DFT results

La16CuO16Se3S8 (space group Cm) by r2SCAN (remark: the magnetic order is undecided) -> maximum magnetic moment on an individual atom 0.37 μB, magnetisation μ0M 0.01 T, energy change from FM to the most stable non-FM ordering -1 meV per magnetic atom
MnSn2O6 (space group P42/mnm) by r²SCAN+U -> maximum magnetic moment on an individual atom 2.67 μB, magnetisation μ0M 0.35 T, energy change from FM to the most stable non-FM ordering 4 meV per magnetic atom
CaV4O8 (space group Cm) by r²SCAN+U -> maximum magnetic moment on an individual atom 1.44 μB, magnetisation μ0M 0.00 T, energy change from FM to the most stable non-FM ordering -1 meV per magnetic atom
Gd3Pd5 (space group Cmcm) by r2SCAN (remark: the magnetic order is undecided) -> maximum magnetic moment on an individual atom 7.08 μB, magnetisation μ0M 0.53 T, unsigned degree of spin polarisation at EF 8 %, energy change from FM to the most stable non-FM ordering -8 meV per magnetic atom
RbGd2CuS4 (space group Cmcm) by r2SCAN -> maximum magnetic moment on an individual atom 6.95 μB, magnetisation μ0M 0.00 T, energy change from FM to the most stable non-FM ordering -4 meV per magnetic atom
hexagonal CoO by r²SCAN+U -> maximum magnetic moment on an individual atom 2.46 μB, magnetisation μ0M 0.00 T, energy change from FM to the most stable non-FM ordering -56 meV per magnetic atom; vs observed: CoO (NaCl type, Fm-3m): ordered moment = 3.8 μB (for Co, extrapolated to 0 K)
Mn5Ga2Si (space group I4/mmm) by r2SCAN (remark: the magnetic order is undecided) -> maximum magnetic moment on an individual atom 3.51 μB, magnetisation μ0M 0.76 T, unsigned degree of spin polarisation at EF 21 %, energy change from FM to the most stable non-FM ordering -60 meV per magnetic atom
Ca2NiO3Cl (space group P4/nmm) by r²SCAN+U+rVV10 (remark: the magnetic order is undecided) -> maximum magnetic moment on an individual atom 1.06 μB, magnetisation μ0M 0.12 T, unsigned degree of spin polarisation at EF 100 %, energy change from FM to the most stable non-FM ordering 0.0 meV per magnetic atom
Sc5Si2Te (space group I4/mcm) by r²SCAN+rVV10 -> maximum magnetic moment on an individual atom 0.45 μB, magnetisation μ0M 0.22 T, unsigned degree of spin polarisation at EF 42 %, energy change from FM to the most stable non-FM ordering 28 meV per magnetic atom
PuNi2Si2 (space group I4/mmm) by r2SCAN -> maximum magnetic moment on an individual atom 4.80 μB, magnetisation μ0M 0.00 T, unsigned degree of spin polarisation at EF 0.00 %, energy change from FM to the most stable non-FM ordering -49 meV per magnetic atom
Magnéli phase Ti7O13 by r²SCAN+U (remark: the magnetic order is undecided) -> maximum magnetic moment on an individual atom 0.58 μB, magnetisation μ0M 0.05 T, energy change from FM to the most stable non-FM ordering -3 meV per magnetic atom
Co3Pd2 (space group I4/mmm) by r2SCAN -> maximum magnetic moment on an individual atom 2.13 μB, magnetisation μ0M 1.20 T, unsigned degree of spin polarisation at EF 75 %, energy change from FM to the most stable non-FM ordering 11 meV per magnetic atom
V2MnCo3Ga2 (space group Pn-3m) by r2SCAN -> maximum magnetic moment on an individual atom 2.17 μB, magnetisation μ0M 0.25 T, unsigned degree of spin polarisation at EF 100 %, energy change from FM to the most stable non-FM ordering -47 meV per magnetic atom
Y7Cu16RhO32 (space group C2) by r²SCAN+U -> maximum magnetic moment on an individual atom 0.62 μB, magnetisation μ0M 0.16 T, energy change from FM to the most stable non-FM ordering 3 meV per magnetic atom
Fe6Co (space group R-3m) by r2SCAN -> maximum magnetic moment on an individual atom 2.88 μB, magnetisation μ0M 2.53 T, unsigned degree of spin polarisation at EF 59 %, energy change from FM to the most stable non-FM ordering 159 meV per magnetic atom
Co2Mn3O8 (space group Pmn21) by r²SCAN+U -> maximum magnetic moment on an individual atom 2.58 μB, magnetisation μ0M 0.27 T, energy change from FM to the most stable non-FM ordering -43 meV per magnetic atom
Sc4AgIn3 (space group Im-3m) by r2SCAN (remark: the magnetic order is undecided) -> maximum magnetic moment on an individual atom 0.17 μB, magnetisation μ0M 0.00 T, unsigned degree of spin polarisation at EF 0.00 %, energy change from FM to the most stable non-FM ordering -2 meV per magnetic atom
Ti5N4 (space group R-3m) by r2SCAN (remark: the magnetic order is undecided) -> maximum magnetic moment on an individual atom 0.17 μB, magnetisation μ0M 0.00 T, unsigned degree of spin polarisation at EF 0.00 %, energy change from FM to the most stable non-FM ordering -1 meV per magnetic atom
Fe2VSe3 (space group Pmmn) by r²SCAN+rVV10 (remark: the magnetic order is undecided) -> maximum magnetic moment on an individual atom 2.93 μB, magnetisation μ0M 0.00 T, unsigned degree of spin polarisation at EF 0.00 %
In31MoTe16Se32 (space group Cm) by r²SCAN+rVV10 (remark: the magnetic order is undecided) -> maximum magnetic moment on an individual atom 1.92 μB, magnetisation μ0M 0.01 T, energy change from FM to the most stable non-FM ordering 0.0 meV per magnetic atom
VMoSe2S2 (space group P-6m2) by r²SCAN+rVV10 (remark: the magnetic order is undecided) -> maximum magnetic moment on an individual atom 0.97 μB, magnetisation μ0M 0.10 T, unsigned degree of spin polarisation at EF 9 %, energy change from FM to the most stable non-FM ordering 0.0 meV per magnetic atom
CuNi3O6 (space group P-1) by r2SCAN (remark: the magnetic order is undecided) -> maximum magnetic moment on an individual atom 0.79 μB, magnetisation μ0M 0.11 T, unsigned degree of spin polarisation at EF 100 %
Ni2FeO2(BO3) (space group Pbam) by r²SCAN+U -> maximum magnetic moment on an individual atom 3.96 μB, magnetisation μ0M 0.41 T, energy change from FM to the most stable non-FM ordering -46 meV per magnetic atom
Heusler Ru2MnGe by r2SCAN -> maximum magnetic moment on an individual atom 3.38 μB, magnetisation μ0M 0.00 T, unsigned degree of spin polarisation at EF 0.00 %, energy change from FM to the most stable non-FM ordering -77 meV per magnetic atom; vs observed: ordered moment = 3.8 μB (for Mn, neutron diffraction)
Y3Au (space group Pnma) by r2SCAN -> maximum magnetic moment on an individual atom 0.06 μB, magnetisation μ0M 0.05 T, unsigned degree of spin polarisation at EF 10 %, energy change from FM to the most stable non-FM ordering 6 meV per magnetic atom
Fe3In3Si2 (space group P-1) by r2SCAN -> maximum magnetic moment on an individual atom 2.32 μB, magnetisation μ0M 0.00 T, unsigned degree of spin polarisation at EF 0.00 %, energy change from FM to the most stable non-FM ordering -63 meV per magnetic atom
Hf2IrN2 (space group I4/mmm) by r2SCAN (remark: the magnetic order is undecided) -> maximum magnetic moment on an individual atom 0.06 μB, magnetisation μ0M 0.02 T, unsigned degree of spin polarisation at EF 11 %, energy change from FM to the most stable non-FM ordering 0.0 meV per magnetic atom
Cd24Zn7NiO32 (space group Cm) by r2SCAN (remark: the magnetic order is undecided) -> maximum magnetic moment on an individual atom 1.68 μB, magnetisation μ0M 0.03 T, energy change from FM to the most stable non-FM ordering -1 meV per magnetic atom
CaCuO2 (space group P4/mmm) by r²SCAN+U -> maximum magnetic moment on an individual atom 0.55 μB, magnetisation μ0M 0.00 T; vs observed: ordered moment = 0.51 μB (for Cu)
MnPd2 (space group I4/mmm) by r2SCAN -> maximum magnetic moment on an individual atom 4.07 μB, magnetisation μ0M 0.00 T, unsigned degree of spin polarisation at EF 0.00 %, energy change from FM to the most stable non-FM ordering -148 meV per magnetic atom; vs observed: MnPd2 (orthorhombic, Pnma): ordered moment = 4 μB (powder, for Mn, sample with 32 at% Mn, neutron diffraction)
FeCo4Al3 (space group P4/mmm) by r2SCAN (remark: the magnetic order is undecided) -> maximum magnetic moment on an individual atom 3.04 μB, magnetisation μ0M 0.70 T, unsigned degree of spin polarisation at EF 45 %, energy change from FM to the most stable non-FM ordering -1 meV per magnetic atom
NbV4Ni4P4 (space group I4/m) by r2SCAN (remark: the magnetic order is undecided) -> maximum magnetic moment on an individual atom 0.47 μB, magnetisation μ0M 0.00 T, unsigned degree of spin polarisation at EF 0.00 %, energy change from FM to the most stable non-FM ordering -2 meV per magnetic atom